DFT results

## MgO (magnesia), (1 1 0)-oriented surface, 9.0 Å film
PBEsol+D3(BJ) results
electron affinity (EA): 2.7 eV
measured: MgO (Fm-3m): electron affinity = 1 eV

## GaInPAs(11-20) slab in R3m, 6.2 Å film
HSE06 results
electron affinity (EA): 4.4 eV

## ordered Cd0.5Hg0.5S(11-20) slab in R3m, 4.1 Å film
PBE results
electron affinity (EA): 4.0 eV

## ZnBeO2(1 1 0) slab in I-42d, 7.6 Å film
LDA results
electron affinity (EA): 4.0 eV

## Li3PSe4 (lithium tetraselenophosphate) in I-42m, (1 0 0)-oriented surface, 6.0 Å film
RPBE+D3 results
electron affinity (EA): 3.2 eV

## ordered In0.5Ga0.5Sb(11-20) slab in P3m1, 6.7 Å film
HSEsol results
electron affinity (EA): 4.4 eV

## trigonal Te in P3121, (0001) surface, 6.0 Å film
r2SCAN+rVV10 results
electron affinity (EA): 4.9 eV
measured: Te (hexagonal, P3121): electron affinity = 4.44 eV

## BN in Fmm2, sheet, 3 layers
revPBE results
electron affinity (EA): 1.7 eV
measured: BN (cubic, F-43m): electron affinity = -0.3 eV

## cuprite (copper(I) oxide), (1 1 1)-oriented surface, 5.0 Å film
HSE03 results
electron affinity (EA): 4.2 eV
measured: Cu2O (cuprite, Pn-3m): electron affinity = 3.3 eV (approximate)

## β-silicon nitride(0001) slab, 4.4 Å film
PBEsol results
electron affinity (EA): 4.6 eV
measured: Si3N4 (amorphous): electron affinity = 2 eV

## Ga2AsCl(1 0 0) slab in Pmn21, 6.0 Å film
PBEsol results
electron affinity (EA): 4.7 eV

## CSi7(11-20) slab in P3m1, 9.1 Å film
PBEsol results
electron affinity (EA): 4.5 eV

## CrTaO4 (chromium tantalate) in Pmn21, (1 0 0)-oriented surface, 6.1 Å film
PBEsol results
electron affinity (EA): 4.8 eV

## BiSbTe3 in R3m, freestanding sheet, 3 layers
HSE06@PBE results
remark: doubtful
electron affinity (EA): 4.3 eV

## Li2ClBr in P3m1, (11-20) surface, 16.0 Å film
HSE06 results
electron affinity (EA): 1.6 eV

## SnSSe in P21/m, sheet, 2 layers
HSE06@PBE results
electron affinity (EA): 5.1 eV

## rock-salt strontium telluride(1 1 0) slab in Fm-3m, 7.1 Å film
PBE results
electron affinity (EA): 2.8 eV
measured: SrTe (Fm-3m): electron affinity = 2.4 eV (temperature dependence of conductivity and thermionic emission)

## wurtzite InP in P63mc, (11-20) surface, 8.4 Å film
r2SCAN results
electron affinity (EA): 3.8 eV
measured: InP (zinc blende, F-43m): electron affinity = 4.38 eV (300 K)

## Cd2Zn3S3Se2 in R3m, (11-20) surface, 5.9 Å film
LDA results
electron affinity (EA): 4.1 eV

## α-stannous oxide in P4/nmm, freestanding sheet, 3 layers
LDA results
electron affinity (EA): 4.1 eV
measured: SnO (P4/nmm): electron affinity = 3.8 eV (printed film about 4 nm thick, UPS)

## bcc elemental mercury(0 0 1) slab, 5.7 Å film
PBE results
electron affinity (EA): 3.9 eV

## InTe (indium monotelluride) in C2/m, (0 1 0)-oriented surface, 4.4 Å film
HSE06 results
electron affinity (EA): 4.1 eV

## zinc-blende ZnO(1 1 0) slab, 8.1 Å film
HSE06@PBE results
electron affinity (EA): 4.5 eV
measured: ZnO (P63mc): electron affinity = 4.5 eV

## ordered Ga0.8Al0.2P(11-20) slab in R3m, 5.8 Å film
r2SCAN results
electron affinity (EA): 5.0 eV